DFT results

Task: estimate the EAM (force field) result for tetragonal Co6TiW (P4/mmm) (remark: without LO-TO splitting).
Answer: maximum zone-center phonon frequency (no LO-TO splitting) 322 cm^-1

Task: estimate the PBE result for Ge13Si3 (Cm) (-1% uniaxial strain along [010]).
Answer: first-shell Si bond distance (max.) 2.458 Å and average Poisson strain 0.179 %

Q: What does PBEsol give for monoclinic Hf4MoSi8W3 (Pm) (using the W3Ti4MoSi8 cell parameters)?
A: The average nearest-neighbour interatomic distance is 2.469 Å and the average Hf-site bond length (7 nearest neighbors) is 2.614 Å.

Task: estimate the LAK result for trigonal HgSe2Zn (P3m1).
Answer: hole effective mass m_h* harmonically averaged over directions 0.134 mₑ

Q: What does r2SCAN give for rhombohedral Co3PtSi4 (R3)?
A: The mean density of states in a window of roughly ±0.2 eV centred on E_F is 0.406 states/eV per atom.

Task: estimate the PBE result for trigonal AuBiPd3Sn (P3m1).
Answer: ΔE_f -0.27 eV atom⁻¹

Task: estimate the SevenNet-l3i5 (machine-learned potential) result for orthorhombic AlGaN3Sc (Cmmm).
Answer: cell volume per atom 10.1 Å3/atom

Q: What does PBE give for orthorhombic P7Pd9V5 (Amm2)?
A: The ΔE_f is -0.53 eV atom⁻¹.

Task: estimate the PET-MAD-S 1.6 (machine-learned potential) result for rhombohedral As3Sn4 (R-3m) (+2.4% uniaxial deformation along [1-100]).
Answer: strain-induced change in total energy 3.035 meV/atom and uniaxial stress σ (positive in tension) 1.665 GPa

Q: What does PBEsol give for 2H-gallium arsenide ((10-10)-plane biaxial strain: -2%)?
A: The lowest q = 0 optical phonon frequency ν_opt (minus sign if imaginary) is 48.39 cm^-1.

Task: estimate the r2SCAN result for monoclinic MoO12W3 (Cm).
Answer: minimum first-shell coordination distance d_min of O 1.727 Å and first-shell O bond distance (max.) 2.004 Å

Task: estimate the PBEsol result for tetragonal niobium dioxide (NbO2) (I4_1/a) ((001)-plane biaxial strain: -1.5%).
Answer: cell volume per atom 11.3 Å3/atom

Q: What does WC give for yuanjiangite (AuSn) ((11-20)-plane biaxial strain: -4.5%)?
A: The cell volume per atom is 21.8 Å3/atom.
Experimentally, unstrained AuSn (P63/mmc) has a volume of 22.35 Å³/atom (diffraction).

Q: What does PBE give for tetragonal Al2Ir (P4/mmm)?
A: The ΔE_f is -0.65 eV atom⁻¹.

Task: estimate the PBEsol result for monoclinic H2NaO2Rb (Pm).
Answer: cell parameter a 4.214 Å, b-axis length 4.014 Å, c lattice constant 5.914 Å, calculated density 2.513 g cm⁻³, average nearest-neighbour interatomic distance 1.484 Å and interaxial angle β in the conventional cell 109.8 deg

Q: What does PBEsol give for trigonal C4Hf3Ti3 (P3m1)?
A: The cell volume per atom is 13.6 Å3/atom.

Q: What does MACE-MPA-0 (machine-learned potential) give for hexagonal CaPb2 (P6_3/mmc) (remark: doubtful)?
A: The cell volume per atom is 32.0 Å3/atom.

Task: estimate the SevenNet-0 (machine-learned potential) result for tetragonal CdMgO4Zn2 (P-42m).
Answer: VRH shear modulus G 33.86 GPa, Young's modulus (Voigt–Reuss–Hill average) 92.57 GPa, elastic modulus C11 139.7 GPa, elastic modulus C12 105.5 GPa, elastic modulus C13 104.6 GPa and elastic modulus C33 135.3 GPa

Q: What does r2SCAN give for hexagonal Ga2La (P6/mmm)?
A: The mean density of states in a window of roughly ±0.2 eV centred on E_F is 0.457 states/eV per atom and the mean magnitude of the group velocity on the Fermi surface is 5.228 10⁵ m/s.

Q: What does LDA give for ZnN2H4Te (P21)?
A: The hole effective mass m_h* harmonically averaged over directions is 0.414 mₑ.

Q: What does PBE give for hexagonal AgLiO4S (P6_3) (remark: without LO-TO splitting)?
A: The maximum zone-center phonon frequency (no LO-TO splitting) is 1123 cm^-1.

Q: What does LDA give for monoclinic As2CoMnSb2 (Pm) (P = 8 GPa)?
A: The cell volume per atom is 16.4 Å3/atom.

Task: estimate the rSCAN result for tetragonal Al2CoIr (P4/mmm) (-1% uniaxial deformation along [110]).
Answer: mean density of states in a window of roughly ±0.2 eV centred on E_F 0.211 states/eV per atom, mean magnitude of the group velocity on the Fermi surface 6.358 10⁵ m/s, near-E_F spin polarization 43.19 % and largest atomic spin magnetic moment 0.553 μB

Task: estimate the MACE-MPA-0 (machine-learned potential) result for rhombohedral HfN5Nb2Zr2 (R3m) ((0001)-plane biaxial strain: +1.6%).
Answer: strain-induced change in total energy 6.117 meV/atom and mean in-plane stress (negative in compression) 5.222 GPa

Task: estimate the r2SCAN result for rhombohedral InPbTe (R-3m) (P = 3 GPa).
Answer: mean density of states in a window of roughly ±0.2 eV centred on E_F 0.180 states/eV per atom

Task: estimate the r2SCAN result for BaSrHf2O6 (Imm2) (+3.38% shear strain between [100] and [010]).
Answer: average nearest-neighbour interatomic distance 2.193 Å, minimum first-shell coordination distance d_min of Sr 2.627 Å and first-shell Sr bond distance (max.) 2.753 Å

Task: estimate the MACE-MPA-0 (machine-learned potential) result for hcp ruthenium (sheared by +1.12% between the [0001] and [1-100] axes).
Answer: strain-induced change in total energy 1.026 meV/atom and σ_shear 2.108 GPa

Task: estimate the PBE result for orthorhombic indium(III) oxide (In2O3) (Fdd2).
Answer: calculated density 7.213 g cm⁻³, b-axis length 15.14 Å and c lattice constant 3.219 Å
Experiment gives In2O3 (D5_3, Ia-3) a density of 7.179 g/cm³.

Task: estimate the r2SCAN result for tetragonal Ni4Si4SrZr (P4mm).
Answer: mean density of states in a window of roughly ±0.2 eV centred on E_F 0.583 states/eV per atom

Task: estimate the PBE result for a sheet of WSe2.
Answer: calculated energy gap 1.55 eV

Task: estimate the PET-OMat-S+D3(BJ) (machine-learned potential) result for trigonal Li5NaP2 (P3m1).
Answer: cell volume per atom 14.9 Å3/atom

Q: What does PET-MAD-S 1.6+D3(BJ) (machine-learned potential) give for hexagonal Ga2SeTe (P6_3mc) (remark: without LO-TO splitting)?
A: The maximum zone-center phonon frequency (no LO-TO splitting) is 296 cm^-1.